Si4Ge3C (P-43m, cubic), neutral antisite C on the Si sublattice (C_{Si}), simulation box of 64 atoms
functional: DFT-r2SCAN
N(E) within ~0.4 eV of EF: 0.066 states/eV per atom

LiIr3 (Imm2, orthorhombic)
functional: DFT (LDA)
N(E) within ~0.2 eV of EF: 0.716 states/eV per atom
average electron speed at the Fermi level: 4.347 10⁵ m/s

TaMoS4 (Pmmn, orthorhombic)
functional: r²SCAN+rVV10
enthalpy of formation: -1.2 eV per atom

KAgBr2 (P-3m1), neutral Br vacancy, 36-atom cell
functional: DFT-PBEsol
average outward displacement of the defect's nearest neighbors: 0.054 angstrom
largest atomic shift in the host crystal: 0.101 angstrom

(100) W3Ge2Si4 surface (C2/m, monoclinic), thickness t = 11.9 Å
functional: DFT-PBEsol
mean nearest-neighbor separation: 2.506 angstrom
geometric slab thickness excluding atomic radii: 11.36 angstrom
minimum atomic pair distance r_min: 2.343 angstrom

CdHgZnTe3 (P3m1, trigonal)
functional: MACE-MPA-0 (machine-learned potential)
remark: without LO-TO splitting
top zone-centre optical mode: 163 cm⁻¹

GaSe, neutral vacancy on the Se sublattice (V_{Se}) in a sheet, simulation box of 36 atoms
functional: DFT-PBE
electron affinity (EA): 4.7 eV

HfSnS4 (P3m1), neutral S vacancy (site 1 of 4), 24-atom cell
functional: PBE0
calculated largest eigenvalue gap in the neighborhood of the Fermi level: 2.005 eV
calculated HOMO-LUMO gap: 2.005 eV

CrSi2 (I4/mmm, tetragonal)
functional: SevenNet-0 (machine-learned potential)
volume per atom: 12 Å3/atom
measured: CrSi2 (P6422): volume = 12.02 Å³/atom (diffraction)

NaBiTe2 (R-3m), Sn substituting for Bi, 1 in 7
functional: DFT-PBE
substitutional energy: 0.4 eV

(11-20) Ca2N surface (R-3m, rhombohedral), thickness t = 8.9 Å
functional: DFT-PBEsol
N(E) within ~0.2 eV of EF: 0.357 states/eV per atom

(0001) CrSi2-type TaGe2 surface, thickness t = 6.7 Å
functional: rVV10
remark: doubtful: it includes the strain energy of another functional's geometry
specific surface energy: 1.7 J m-2